{"formula": "cubic indium(III) oxide", "xc": "r²SCAN", "theoretical width of the largest electronic gap close to E_F [eV]": 1.655, "theoretical occupied-unoccupied gap [eV]": 1.655, "experiment": "band gap 2.6 eV"}
{"formula": "YNiO3", "sg": "Pnma", "xc": "r2SCAN+rVV10", "V/N [Å3/atom]": 10}
{"formula": "CaMn6As4", "sg": "P-6m2", "xc": "PBEsol", "remark": "not the ground state", "D(E) averaged from about 0.4 eV below to about 0.4 eV above E_F [states/eV per atom]": 0.794, "spin polarisation near the Fermi level [%]": -24.22, "largest single-site spin moment (m_max) [μB]": 2.287}
{"formula": "MgHfSb", "sg": "P4/nmm", "xc": "HSE06", "theoretical band gap [eV]": 0.0}
{"formula": "Ta2NbMoSe8", "sg": "P-6m2", "case": "neutral missing Se atom (site 2 of 4), 36-atom cell, from the pure elements", "xc": "HSE06", "remark": "doubtful: it includes the strain energy of another functional's geometry", "E_form [eV]": 2.4}
{"formula": "alpha-cristobalite silicon dioxide", "xc": "PET-MAD-S 1.6+D3(BJ) (machine-learned potential)", "V/N [Å3/atom]": 14, "experiment": "volume 14.40 Å³/atom (338 K, diffraction)"}
{"formula": "purple gold (AuAl2)", "case": "(311) facet, 9.1 Å film", "xc": "PET-OMat-S (machine-learned potential)", "specific surface energy [J/m2]": 1.3}
{"formula": "Ti2InN", "sg": "R3m", "case": "(11-20) facet, 7.6 Å film", "xc": "HISS", "theoretical band gap [eV]": 0.0, "experiment": "bulk Ti2InN (Cr2AlC type, P63/mmc): band gap 0 eV (a metal, no gap)"}
{"formula": "BeZnTe2", "sg": "P3m1", "case": "(11-20) facet, 6.2 Å film", "xc": "MACE-MPA-0 (machine-learned potential)", "specific surface energy [J/m2]": 0.2}
{"formula": "Fe4Co2SnSi", "sg": "P-4m2", "xc": "HSE03", "theoretical band gap [eV]": 0.0}
{"formula": "ThCrS3", "sg": "Pnma", "case": "(001) surface, 11.7 Å film", "xc": "PBEsol", "remark": "not the ground state", "total magnetic moment per atom [μ_B/atom]": 0.6}
{"formula": "V", "sg": "Im-3m", "case": "(111) surface, 12.0 Å film", "xc": "HSE06", "vacuum work function [eV]": 3.9, "experiment": "V (Im-3m): work function 4.3 eV (bulk)"}
{"formula": "full-Heusler LiRhGa2", "case": "Pd at the Rh position, 1 in 8", "xc": "r²SCAN", "D(E) averaged from about 0.4 eV below to about 0.4 eV above E_F [states/eV per atom]": 0.350}
{"formula": "ScSb5Se6Te3", "case": "As substituting for Te (site 3 of 3) in a sheet, 1 in 9", "xc": "r²SCAN", "lattice parameter a [Å]": 4.060, "b-axis lattice constant [Å]": 21.31, "z_max − z_min of the atomic positions [Å]": 7.059, "average bond length at the dopant site (3 nearest neighbors) [Å]": 2.697, "per-atom area change ΔA/A_0 [%]": -0.856}
{"formula": "chalcopyrite AGSe", "xc": "PBEsol", "bulk modulus K [GPa]": 60, "experiment": "bulk modulus 54.8 GPa (chalcopyrite)"}
{"formula": "RuRh3Al4", "sg": "Pmmm", "case": "neutral Al vacancy (next to 6 Al, 6 Rh and 2 Ru), 32-atom cell, from the pure elements", "xc": "PBEsol", "E_form [eV]": 4.0}
{"formula": "NbCo2Te3", "sg": "P21/m", "case": "free-standing 2D crystal, 1 layer", "xc": "rVV10", "cleavage energy E_cl [J/m2]": 0.5}
{"formula": "magnesium hafnate", "sg": "R-3", "case": "neutral Hf interstitial, 40-atom cell", "xc": "PBEsol", "total spin magnetic moment of the cell [μB]": 2}
{"formula": "KTlCdSnTe4", "sg": "I222", "xc": "MS1", "remark": "doubtful: it includes the strain energy of another functional's geometry", "formation energy [eV/atom]": -0.5}
{"formula": "MgGa2Al2", "sg": "I4/mmm", "case": "(100) surface, 4.1 Å film", "xc": "PBEsol+D3(BJ)", "remark": "doubtful: it includes the strain energy of another functional's geometry", "specific surface energy [J/m2]": 1.2}
{"formula": "Sn3Ge6Si", "sg": "Cm", "case": "C at the Ge position (site 2 of 6), 1 in 18", "xc": "HSE06", "D(E) averaged from about 0.4 eV below to about 0.4 eV above E_F [states/eV per atom]": 0.027}
{"formula": "HfZrGe2O8", "sg": "Pm", "case": "neutral H in an interstitial position, 24-atom cell, from the pure elements", "xc": "r²SCAN", "E_form [eV]": 1.5}
{"formula": "TlTaSe3", "sg": "Pnma", "case": "(001) surface, 7.4 Å film", "xc": "PBEsol", "theoretical band gap [eV]": 0.3}
{"formula": "YMn2Al2C", "sg": "P4/mmm", "case": "neutral Mn antisite on the Al site, 24-atom cell, from the pure elements", "xc": "r²SCAN", "E_form [eV]": 1.2}